Simulation summary

Compound; Space group; Method; Remark; Result; lab value
LiPu4Ir3; Im-3m; r2SCAN; -; "largest atomic moment 4.81 μB; magnetisation 1.42 T; size of the spin polarisation at Fermi level 1 %; lead of parallel spins over the best other order 75 meV per magnetic atom"; -
gadolinium thorium arsenide (GdThAs2); R-3m; r2SCAN; the magnetic order is undecided; "largest atomic moment 7.04 μB; magnetisation 0.00 T; size of the spin polarisation at Fermi level 0.00 %; lead of parallel spins over the best other order -5 meV per magnetic atom"; -
Y6Ir2O; P21/c; r2SCAN; the magnetic order is undecided; "largest atomic moment 0.01 μB; magnetisation 0.02 T; size of the spin polarisation at Fermi level 2 %"; -
Y2AuSn; Fm-3m; r²SCAN+rVV10; -; "largest atomic moment 0.19 μB; magnetisation 0.09 T; size of the spin polarisation at Fermi level 33 %; lead of parallel spins over the best other order 9 meV per magnetic atom"; -
half-Heusler MnCoSb; -; r2SCAN; -; "largest atomic moment 3.69 μB; magnetisation 0.73 T; size of the spin polarisation at Fermi level 68 %; lead of parallel spins over the best other order 9 meV per magnetic atom"; saturation moment per atom 1.33 μB (C1b)
calcium vanadium oxide (Ca5VO6); C2/m; r2SCAN; -; "largest atomic moment 2.23 μB; lead of parallel spins over the best other order -70 meV per magnetic atom"; -
copper platinum fluoride (CuPtF6); P-1; HSE06; the magnetic order is undecided; "largest atomic moment 0.85 μB; magnetisation 0.11 T; lead of parallel spins over the best other order 0.0 meV per magnetic atom"; -
ZrVO4; P2/c; r2SCAN; the magnetic order is undecided; "largest atomic moment 0.76 μB; magnetisation 0.19 T; lead of parallel spins over the best other order -1 meV per magnetic atom"; -
Fe-Pt-Ga compound FePt5Ga2; Cmmm; r2SCAN; -; "largest atomic moment 3.35 μB; magnetisation 0.00 T; size of the spin polarisation at Fermi level 0.00 %; lead of parallel spins over the best other order -7 meV per magnetic atom"; -
Zr-Ni-In compound ZrNi4In; F-43m; r2SCAN; the magnetic order is undecided; "largest atomic moment 0.08 μB; magnetisation 0.04 T; size of the spin polarisation at Fermi level 19 %; lead of parallel spins over the best other order 0.0 meV per magnetic atom"; -
manganese iron silicide (Mn2FeSi); F-43m; r2SCAN; -; "largest atomic moment 2.96 μB; magnetisation 0.52 T; size of the spin polarisation at Fermi level 100 %"; -
Ni21Ge2B6; Fm-3m; r2SCAN; -; "largest atomic moment 0.59 μB; magnetisation 0.06 T; size of the spin polarisation at Fermi level 15 %; lead of parallel spins over the best other order 31 meV per magnetic atom"; -
CdCrIO6; P312; r²SCAN+U; -; "largest atomic moment 2.39 μB; magnetisation 0.00 T; lead of parallel spins over the best other order -9 meV per magnetic atom"; -
terbium iron boride (Tb3FeB7); Cmcm; r2SCAN; 4f moments left out; "largest atomic moment 0.36 μB; magnetisation 0.05 T; size of the spin polarisation at Fermi level 13 %; lead of parallel spins over the best other order 6 meV per magnetic atom"; -
Mn-Ga-Al compound MnGaAl; P4/nmm; r2SCAN; -; "largest atomic moment 2.58 μB; magnetisation 0.00 T; size of the spin polarisation at Fermi level 0.00 %; lead of parallel spins over the best other order -25 meV per magnetic atom"; -
nickel niobium sulfide (NiNb3S6); P6322; r2SCAN; -; "largest atomic moment 1.22 μB; magnetisation 0.00 T; size of the spin polarisation at Fermi level 0.00 %; lead of parallel spins over the best other order -10 meV per magnetic atom"; -
Cr-Mn-Ga compound Cr2Mn3Ga; P4/mmm; r2SCAN; -; "largest atomic moment 3.77 μB; magnetisation 0.66 T; size of the spin polarisation at Fermi level 14 %"; -
BaCo2Si2O7; C2/c; r²SCAN+U; -; "largest atomic moment 2.56 μB; magnetisation 0.00 T; lead of parallel spins over the best other order -6 meV per magnetic atom"; -
zinc manganite (ZnMn2O4); I41/amd; r2SCAN; -; "largest atomic moment 3.24 μB; magnetisation 0.00 T; lead of parallel spins over the best other order -68 meV per magnetic atom"; -
Ga4V2O9; C2/m; r2SCAN; -; "largest atomic moment 1.50 μB; magnetisation 0.00 T; lead of parallel spins over the best other order -15 meV per magnetic atom"; -
Pr-Th-Co compound PrThCo4; Pmmm; r2SCAN; 4f moments left out; "largest atomic moment 1.73 μB; magnetisation 0.00 T; size of the spin polarisation at Fermi level 0.00 %; lead of parallel spins over the best other order -34 meV per magnetic atom"; -
rubidium magnesium nickel fluoride (RbMgNiF6); Imma; r²SCAN+U; -; "largest atomic moment 0.89 μB; magnetisation 0.00 T; lead of parallel spins over the best other order -32 meV per magnetic atom"; -
niobium vanadium oxide (NbV3O8); Cmmm; r²SCAN+U; -; "largest atomic moment 1.42 μB; magnetisation 0.37 T; lead of parallel spins over the best other order 4 meV per magnetic atom"; -
neptunium antimonide (NpSb); P4/mmm; r2SCAN; -; "largest atomic moment 4.08 μB; magnetisation 0.92 T; size of the spin polarisation at Fermi level 63 %"; NpSb (NaCl type, Fm-3m): ordered moment 2.5 μB (for Np)
MnSn2O6; P42/mnm; HSE06; -; "largest atomic moment 2.65 μB; magnetisation 0.35 T; lead of parallel spins over the best other order 3 meV per magnetic atom"; -
scandium chromium carbide (ScCrC2); P63/mmc; r2SCAN; -; "largest atomic moment 1.21 μB; magnetisation 0.00 T; size of the spin polarisation at Fermi level 0.00 %; lead of parallel spins over the best other order -72 meV per magnetic atom"; -
HoCrO4; I41/amd; HSE06; 4f moments left out; "largest atomic moment 0.77 μB; magnetisation 0.00 T; lead of parallel spins over the best other order -3 meV per magnetic atom"; -
manganese vanadium oxide (Mn2VO5); Pnma; r2SCAN; the magnetic order is undecided; "largest atomic moment 4.02 μB; magnetisation 0.12 T; lead of parallel spins over the best other order -23 meV per magnetic atom"; -
barium bismuth iodide (Ba4Bi2I); I-42d; r²SCAN+rVV10; -; "largest atomic moment 0.07 μB; magnetisation 0.04 T; size of the spin polarisation at Fermi level 83 %; lead of parallel spins over the best other order 9 meV per magnetic atom"; -
Heusler Co2TiSi; -; r2SCAN; -; "largest atomic moment 1.17 μB; magnetisation 0.50 T; size of the spin polarisation at Fermi level 100 %; lead of parallel spins over the best other order 144 meV per magnetic atom"; saturation moment per atom 0.49 μB (L2_1 Heusler, 5 K, SQUID magnetometry)
Sc-Zr-Tc-Ru compound ScZrTcRu; F-43m; r2SCAN; the magnetic order is undecided; "largest atomic moment 0.20 μB; magnetisation 0.05 T; size of the spin polarisation at Fermi level 17 %; lead of parallel spins over the best other order 2 meV per magnetic atom"; -
samarium cobalt germanide (Sm3Co2Ge4); C2/m; r2SCAN; 4f moments left out; "largest atomic moment 1.30 μB; magnetisation 0.00 T; size of the spin polarisation at Fermi level 0.00 %; lead of parallel spins over the best other order -36 meV per magnetic atom"; -